Calculated properties

1. Au2AlBSe4 (space group I-4): r2SCAN+D4 (remark: doubtful) mean electronic dielectric constant ε_∞ 9.679, directionally averaged long-wavelength refractive index 3.111
2. intermetallic TaMo5 (space group P2/m), uniaxial strain ∥ [100]: +2%, transverse dimensions constant: EAM (force field) (remark: without LO-TO splitting) highest optical phonon frequency at Γ 266 cm⁻¹
3. Fe6Co2NiSi3 (space group Imm2): hybrid DFT (HSE06) ΔH_f -0.29 eV atom⁻¹
4. AlN (aluminum nitride) (space group Fm-3m), -1.5% (111) biaxial strain: vdW-DF-C09 calculated min. direct gap 5.892 eV; vs measured: AlN (F-43m): smallest direct gap = 5.93 eV (film, spectroscopic ellipsometry)
5. ordered LaOBr0.25Cl0.25I0.5 (space group I4mm): MS2 effective mass of electrons 0.94 m_e
6. LiCrSe2 (lithium chromium selenide) (space group R3m): DFT (LDA) magnetic moment per atom 0.75 μB/atom
7. intermetallic InSn (space group P4/mmm), uniaxial strain ∥ [100]: -2%: SevenNet-0 (machine-learned potential) elastic strain energy 0.457 meV/atom, tension-positive uniaxial stress -0.280 GPa
8. TiNb2CoIr2Al6 (space group Cmmm): hybrid DFT (HSE06) density of states N(E) averaged over approximately E_F ± 0.4 eV 0.281 states/eV per atom, ΔE_mix vs. Cmmm Ti3CoIr2Al6 and Cmmm Nb3CoIr2Al6 -15.91 meV/atom
9. intermetallic PdCu4Sn (space group F-43m): hybrid DFT (HSE06) ΔH_f -0.12 eV atom⁻¹
10. intermetallic MgLa2Y (space group I-4m2): DFT (PBEsol) elastic stiffness coefficient c33 53.48 GPa, elastic stiffness coefficient c44 26.44 GPa, isotropically averaged Drude plasma energy 3.311 eV, ω_p (basal plane) 3.368 eV, bare c-axis plasma frequency ω_p,c 3.195 eV, product of resistivity and electron mean free path, averaged over directions 14.16 10⁻¹⁶ Ω m²
11. CaCdSe2 (calcium cadmium selenide) (space group R-3m): PET-OMat-S+D3(BJ) (machine-learned potential) K_0 57 GPa
12. intermetallic RhPt2Zn (space group Cmmm): DFT (LDA) ΔH_f -0.31 eV atom⁻¹
13. In6P5As (space group P-4m2): B3PW91 calculated min. direct gap 1.447 eV
14. CsAu3Te2 (cesium gold telluride) (space group P-3m1): DFT (PBEsol) θ_D^el 84.36 K
15. In2CO (space group P-4m2): DFT (r2SCAN) volume per atom 16.3 Å³/atom
16. Cd3ZnSe4 (space group I-42m): DD-RSH-CAM calculated E_gap 2.05 eV
17. Pb4CdSTe4 (space group R-3m): CHGNet 0.3.0 (machine-learned potential) volume per atom 32.3 Å³/atom
18. FeC2N2S2 (space group P-1): rVV10 magnetic moment per atom 0.00 μB/atom
19. Li2Mg2InGaO6 (space group C2): r2SCAN+D3(BJ) effective mass of electrons 0.34 m_e
20. PbGeTeO6 (space group P312): SevenNet-0 (machine-learned potential) ΔH_f -1.37 eV atom⁻¹
21. Ca2Sn3PbTe6 (space group C2): DFT (PBEsol) (remark: doubtful: it relaxed to a cell whose proportions differ from the given one's by over 8%) ΔH_f -0.74 eV atom⁻¹
22. MgAl2Se4 (magnesium aluminum selenide) (space group P-42m): DFT (PBEsol) elastic stiffness coefficient c33 53.02 GPa, elastic stiffness coefficient c44 22.32 GPa, Poisson's ratio from the Hill-averaged bulk and shear moduli 0.298, polycrystalline longitudinal elastic wave velocity v_l 4.207 km/s, polycrystalline transverse sound velocity 2.257 km/s, θ_D^el 257.3 K
23. SrAl2O4 (strontium aluminum oxide) (space group C2), (010) plane strained biaxially by +1.5%, remaining dimensions unchanged: hybrid DFT (HSE06) calculated min. direct gap 5.865 eV; vs measured: unstrained SrAl2O4 (P21): band gap = 6.5 eV
24. CuCd2AlSe4 (space group I-42m), on the lattice of CuZn2AlSe4: hybrid DFT (HSE06) calculated min. direct gap 2.224 eV
25. ordered Na0.5Li1.5BeTe2 (space group Cm): HISS effective mass of electrons 0.66 m_e
26. ordered In0.2Ga0.4Al0.4As (space group I-4m2): DFT (r2SCAN) K_0 71 GPa
27. intermetallic W3Ru5 (space group P-6m2): DFT (PBEsol) ΔH_f 0.08 eV atom⁻¹
28. Sn3As2P (space group C2/m): rVV10 volume per atom 28.5 Å³/atom
29. Ti2Pd2LiAg (space group Amm2): BEEF-vdW density of states N(E) averaged over approximately E_F ± 0.2 eV 0.861 states/eV per atom
30. SrMgCdAs2O8 (space group R3): DFT (PBEsol) calculated E_gap 2.62 eV
31. intermetallic TiRhCo4 (space group F-43m): DFT (PBEsol) (remark: without LO-TO splitting) highest optical phonon frequency at Γ 400 cm⁻¹
32. SnSe2 (tin selenide) (space group R-3m): rVV10 volume per atom 27.6 Å³/atom; vs measured: SnSe2 (P-3m1): volume = 25.73 Å³/atom (diffraction)